Computed values

1. WMoF6 (P4/mmm), transition: Néel: r2SCAN+U fit to orders, Monte Carlo T_N (fit to magnetic configurations) 294 K
2. AgTbBaTe3 (Cmcm, #63): DFT-r2SCAN cell volume per atom 33 Å³ per atom
3. OsGdSi3 (I4mm, #107): DFT-r2SCAN cell volume per atom 17 Å³ per atom
4. Na2FeAuAs2 (P-4m2): DFT-HSE06 calculated Eg^dir 1.04 eV
5. Co3Tl2O8 (R-3m, #166): PBEsol+Gutzwiller Gutzwiller mass enhancement m*/m 1.23, Sommerfeld constant per mole of formula units from the Gutzwiller method 30.7 mJ/(mol K²), single-axis root-mean-square local moment of the most magnetic atom in the Gutzwiller approximation 1.20 μB
6. Cs2TeO3 (P321): r2SCAN+rVV10 ρ_calc 4.76 g/cm3, energy relative to the most stable decomposition products -113 meV atom⁻¹, energy of cohesion 3.77 eV per atom
7. MgO (Fm-3m): DFT-r2SCAN calculated Eg^dir 5.68 eV [lab value: band gap 7.8 eV]
8. TlFeC2O6 (R-3, #148): r2SCANh cell volume per atom 13 Å³ per atom
9. cubic BiNa3: DFT-HSE06 calculated bandgap energy 0.1 eV [lab value: BiNa3 (6-layer polytype, P63/mmc): band gap 0.07 eV (film, 3 layers, 4.5 K, scanning tunnelling spectroscopy)]
10. enargite-type Cu3PSe4: r2SCAN+rVV10 ΔHf -0.2 eV per atom
11. V2ScB4 (Immm, #71): DFT-r2SCAN ρ_calc 4.82 g/cm3, energy relative to the most stable decomposition products 88 meV atom⁻¹, energy of cohesion 6.27 eV per atom, density of states at the Fermi level 0.35 per eV per atom
12. Pb2MnFeO6 (I4mm): r2SCAN+rVV10 ΔHf -1.5 eV per atom